r2SCAN+U+rVV10 gives α-Ti3Na2Cl8 a volume of 23.8 Å³ per atom. Measurements on it find a volume of 24.20 Å³/atom (diffraction).
r2SCAN meta-GGA gives Rh4SrCsAs4 (space group P4/mmm) a volume of 22.0 Å³ per atom.
r2SCAN+D4 gives H2SiO (space group Cmcm) a volume of 11.9 Å³ per atom.
r2SCAN+rVV10 predicts that SrV2F12 (space group P-4m2) has a volume of 14.6 Å³ per atom.
r2SCAN meta-GGA predicts that MnBaH3 (space group Pm-3m) has a volume of 13.2 Å³ per atom.
r2SCAN meta-GGA gives Zn3Lu (space group Cmcm) a volume of 17.3 Å³ per atom.
DFT (PBE) gives AlLiS2 (space group Pna2_1) a volume of 20.2 Å³ per atom.
r2SCAN meta-GGA predicts that Lu2Mn3Rh (space group Cmcm) has a volume of 17.9 Å³ per atom.
r2SCANh predicts that Lu2SeF4 (space group R-3m) has a volume of 13.6 Å³ per atom.
DFT (PBE) predicts that monoclinic NaSbS2 has a volume of 24.8 Å³ per atom. Experimentally, NaSbS2 (P-1) has a volume of 23.95 Å³/atom (diffraction).
r2SCAN+U+rVV10 gives WCsCl4 (space group P4/mmm) a volume of 31.9 Å³ per atom.
DFT (PBE) predicts that Bi3Tl3Cs2 (space group R3m) has a volume of 43.0 Å³ per atom.
DFT (PBEsol) gives TlKTe2 (space group I-4) a volume of 32.9 Å³ per atom.
r2SCAN+rVV10 predicts that ZrCaF6 (space group R-3) has a volume of 15.9 Å³ per atom.
DFT (PBE) gives GaPd4 (space group I4/m) a volume of 15.1 Å³ per atom.
r2SCAN meta-GGA predicts that Mg7O6(OH)2 (space group I4/mmm) has a volume of 8.8 Å³ per atom.
HSE06 hybrid DFT gives CuAu-ordered In0.5Al0.5As a volume of 25.5 Å³ per atom.
r2SCAN+U gives Cs2KNiF6 (space group I4/mmm) a volume of 17.8 Å³ per atom.
r2SCAN+D4 gives YSBr (space group Pmmn) a volume of 29.7 Å³ per atom.
r2SCAN+U predicts that CrRbCl3 (space group Cc) has a volume of 26.3 Å³ per atom.
DFT (PBE) gives Pb2K2O3 (space group I2_13) a volume of 22.9 Å³ per atom. Experiment gives Pb2K2O3 (I213) a volume of 21.31 Å³/atom (diffraction).
r2SCAN meta-GGA gives Nb3LiO6 (space group Immm) a volume of 11.7 Å³ per atom.
DFT (PBE) predicts that Al4NiLu (space group Cmcm) has a volume of 16.9 Å³ per atom.
DFT (PBE) gives Cs2BaEuI6 (space group R3) a volume of 55.5 Å³ per atom.